DFT results

| Formula | Symmetry | Method | Remark | Calculated band gap Eg [eV] | lab value |
|---|---|---|---|---|---|
| Rb2KBi2Cl9 | P321 | r²SCAN+rVV10 | - | 3.63 | - |
| RaPbSi2O6 | Cmcm | r²SCAN | - | 4.33 | - |
| Cs2SnBr2Cl2 | I4/mmm | HSE | - | 2.00 | - |
| ZnAl2Se4 | Pm | r²SCAN+rVV10 | - | 1.67 | ZnAl2Se4 (I-4): band gap 3.52 eV (13 K, optical energy gap) |
| CsK2VF6 | P21/c | HSE | - | 3.71 | - |
| HfPN3 | C2/c | GW (G₀W₀@r²SCAN) | - | 3.79 | - |
| TlSmGeS4 | P21/m | HSE | 4f levels left out | 2.86 | - |
| TiTaN | Pnma | HSE | - | 0.00 | - |
| Na2MnF5 | P21/c | HSE | - | 4.07 | - |
| BiMn2ScO6 | R3 | HSE | - | 1.35 | - |
| BaEuAg2Se2F2 | P4mm | r²SCAN | - | 0.00 | - |
| Y3O4Cl | Cmcm | HSE | - | 5.70 | - |
| Na2V(CO3)(PO4) | P21 | HSE | - | 3.28 | - |
| YB3O6 | Ibam | GW (G₀W₀@r²SCAN) | - | 8.24 | - |
| C10H18MgN12O6 | P-1 | HSE | - | 4.11 | - |
| Tl2Ni2US4 | C2/m | r²SCAN | - | 0.00 | - |
| Li3Mg2MoO6 | C2/m | HSE | - | 1.96 | - |
| ZnCm2TiO6 | P21/c | HSE | - | 4.63 | - |
| TaNiAu2 | P4mm | r²SCAN | - | 0.00 | - |
| V8Rh | I4/mmm | r²SCAN | - | 0.00 | - |
| K3In3RhO8 | R-3m | HSE | - | 1.52 | - |
| SrAg2GeSe2S2 | C2 | HSE | - | 1.12 | - |
| La13Gd3O24 | P1 | HSE | - | 5.05 | - |
| CoFe2(PO4)3 | R-3c | r²SCAN+U | - | 0.66 | - |